{"formula": "Cd7S5Te2", "sg": "R3m", "xc": "HSE06", "cell volume per atom [Å³/atom]": 28.1}
{"formula": "Cd2CaCs2S4", "sg": "C2/m", "case": "uniaxial strain ∥ [100]: +2.4%", "xc": "r2SCAN", "remark": "without LO-TO splitting", "highest-frequency Γ mode without LO–TO splitting [cm-1]": 290}
{"formula": "La4Hf", "sg": "R-3m", "case": "at 2 GPa", "xc": "PBEsol", "frequency of the lowest Γ-point optical mode (negative values denote imaginary frequencies) [cm-1]": 28.44}
{"formula": "NaHS (sodium sulfhydrate)", "sg": "I4/m", "case": "biaxially strained by -2.4% in the (001) plane", "xc": "PBEsol", "frequency of the lowest Γ-point optical mode (negative values denote imaginary frequencies) [cm-1]": 45.51, "mean high-frequency relative permittivity": 3.963, "long-wavelength index of refraction (isotropic average)": 1.991, "ne − no": -0.181}
{"formula": "GaAu", "sg": "I4_1/amd", "xc": "HISS", "calculated band gap Eg [eV]": 0.00, "expt.": "GaAu (B31, Pnma): band gap = 0 eV (a metal, no gap)"}
{"formula": "Cu3Si4", "sg": "I4/mmm", "xc": "r2SCAN", "ρ_calc [g/cc]": 5.329, "mean nearest-neighbour distance [angstrom]": 2.382, "length of lattice vector a [angstrom]": 3.348, "cell parameter along the c axis [angstrom]": 16.85, "d_avg (Cu site to first-shell neighbours) [angstrom]": 2.770}
{"formula": "Pd2La2O3N", "sg": "Fmmm", "xc": "PBEsol", "cell volume per atom [Å³/atom]": 13.9}
{"formula": "TiCdCu2S4", "sg": "I-42m", "case": "uniaxial strain ∥ [100]: -1%", "xc": "r2SCAN", "cell volume per atom [Å³/atom]": 20.0}
{"formula": "InGaS2Se", "sg": "Cmc21", "case": "-0.75% uniaxial strain along [010]", "xc": "SevenNet-0+D3(BJ) (machine-learned potential)", "cell volume per atom [Å³/atom]": 23.1}
{"formula": "Au3Nb", "sg": "P4/mmm", "xc": "HISS", "frequency of the lowest Γ-point optical mode (negative values denote imaginary frequencies) [cm-1]": 69.81}
{"formula": "MnP-type tungsten monophosphide", "xc": "PBEsol", "length of lattice vector a [angstrom]": 5.686, "b-axis lattice constant [angstrom]": 3.227, "cell parameter along the c axis [angstrom]": 6.224, "ρ_calc [g/cc]": 12.49, "mean nearest-neighbour distance [angstrom]": 2.456, "expt.": "a = 5.732, b = 3.249, c = 6.225 Å (single crystal, 120 K, single-crystal XRD, on the paper's own axes), density = 12.365 g/cm³ (X-ray)"}
{"formula": "InCsBr2", "sg": "C2/c", "xc": "rSCAN", "calculated band gap Eg [eV]": 2.58}